Simulation summary

DFT-PBE gives Al6PN5 [P31m] an energy relative to the composition-weighted average of AlN and AlP in their P63mc forms of 120.6 meV per atom. DFT (LDA) predicts that wurtzite AlN [P63mc] (+2% biaxial strain in the (0001) plane, other dimensions held) has a theoretical direct band gap of 3.919 eV. Measurements on unstrained AlN (2H, P63mc) find a band gap of 6.2 eV (direct). PET-OMAD-S (machine-learned potential) predicts that GaAlBP$_3$ [P3m1] has a formation energy per atom of -0.24 eV/atom. PET-OMAD-S (machine-learned potential) predicts that L12 Pt$_3$Sc [Pm$\bar{3}$m] has a polycrystalline longitudinal elastic wave velocity v$_l$ of 4.400 km/s, a shear sound speed (polycrystalline) of 2.375 km/s and a Debye temperature from elastic constants of 317.1 K. DFT-PBEsol predicts that lead disulfide [P4$_2$/mnm] (remark: without LO-TO splitting) has a maximum zone-center phonon frequency (no LO-TO splitting) of 297 1/cm. DFT-PBEsol gives rutile GeO2 [P42/mnm] a VRH shear modulus G of 133.4 GPa, an aggregate Young's modulus Y (VRH) of 335.5 GPa, an elastic modulus C$_{11}$ of 295.9 GPa, an elastic modulus C$_{12}$ of 172.1 GPa and an elastic modulus C$_{13}$ of 166.9 GPa. As measured, it has a shear modulus of 150.8 GPa (rutile structure, 298 K, isotropic average), a Young's modulus of 378 GPa (tetragonal, isotropic average), a C11 of 337.2 GPa (rutile structure, 298 K), a C12 of 188.2 GPa (single crystal, ultrasonics) and a C13 of 187.4 GPa (rutile structure, 298 K). HSE06@PBE gives CaCd$_2$As$_2$ [P$\bar{3}$m1] (constrained to the CaZn$_2$As$_2$ lattice) a theoretical direct band gap of 1.269 eV. PET-OMAD-S (machine-learned potential) predicts that rock-salt yttrium monosulphide [Fm$\bar{3}$m] (under an applied pressure of 1 GPa) has an atomic volume of 20.1 A^3/atom. Measurements on YS (Fm-3m) at ambient pressure find a volume of 20.65 Å³/atom (diffraction).